DFT results

Formula; Symmetry; Case; Functional; Remark; Volume [Å³/atom]; lab value
Si1 Y2; R-3m; -; DFT-PBEsol; -; 28.6; -
zinc-blende cadmium(II) selenide; F-43m; -; SCAN; -; 28.7; CdSe (P63mc): volume 28.05 Å³/atom (diffraction)
Cl1 I7 Li8; Fm-3m; -; DFT-r2SCAN; -; 25.8; -
Ag1 W3; Pm-3m; -; DFT-PBE; -; 16.2; -
B1 hafnium(IV) carbide; -; -; MS2; -; 12.4; -
B11 TiCu; -; +3% biaxial strain in the (001) plane; DFT-PBE; -; 14.9; unstrained TiCu (P4/nmm): volume 14.22 Å³/atom (diffraction)
cubic gallium monoarsenide; -; -2% biaxial strain in the (001) plane; r2SCAN+D3(BJ); -; 22.1; unstrained GaAs (F-43m): volume 22.59 Å³/atom (diffraction)
PtCu2Al; P-3m1; -; DFT-r2SCAN; -; 13.4; -
Au2 Ba1; P6/mmm; -1% biaxial strain in the (10-10) plane; DFT-PBEsol; -; 26.9; unstrained Au2 Ba1 (P6/mmm): volume 27.44 Å³/atom (diffraction)
hcp Cd; P63/mmc; -; DFT-PBEsol; doubtful: the k-mesh, or the interpolation on it, may be too coarse; 20.8; volume 21.59 Å³/atom (diffraction)
Nb2BAs; P63/mmc; -; PET-OMAD-S (machine-learned potential); -; 14.6; -
rutile germanium(IV) oxide; -; +1.5% biaxial strain in the (001) plane; DFT-PBEsol; -; 9.6; unstrained GeO2 (P42/mnm): volume 9.22 Å³/atom (diffraction)
A15 Mo3Ga; -; -; DFT-r2SCAN; -; 15.1; volume 15.05 Å³/atom (45 K, diffraction)
wurtzite magnesium monosulfide; -; -; AM05; -; 22.7; MgS (Fm-3m): volume 17.61 Å³/atom (diffraction)
Ge1 Mg1 O2; R-3m; -; PET-OMAD-S (machine-learned potential); -; 11.2; -
thallium bismuth disulfide (TlBiS2); R-3m; -; LAK; -; 29.0; volume 26.59 Å³/atom (295 K, diffraction)
KTaO3; Pm-3m; -4.5% uniaxial strain along [001]; DFT-r2SCAN; -; 12.4; unstrained KTaO3 (Pm-3m): volume 12.69 Å³/atom (298 K, diffraction)
Au1 Ge1 In1 Pd1; P3m1; -; DFT-PBEsol; -; 19.1; -
luzonite-type InGa3P4; P-43m; -; PET-OMAD-S (machine-learned potential); -; 21.4; -
zinc-blende indium monoantimonide; F-43m; at 2 GPa; r2SCAN+D3(BJ); -; 33.2; InSb (F-43m) at ambient pressure: volume 33.85 Å³/atom (diffraction)
body-centered cubic elemental barium; -; at 4.5 GPa; revTPSS; -; 43.4; Ba (Im-3m) at ambient pressure: volume 63.44 Å³/atom (300 K, diffraction)
Ga1 In2 N3; P-3m1; -; DFT-PBE; -; 11.9; -
Ru; Fm-3m; -; DFT-r2SCAN; doubtful; 13.6; Ru (P63/mmc): volume 13.55 Å³/atom (diffraction)
carborundum (SiC); P3m1; +0.75% biaxial strain in the (0001) plane; GFN1-xTB (tight binding); -; 11.7; unstrained SiC (R3m): volume 10.33 Å³/atom (diffraction)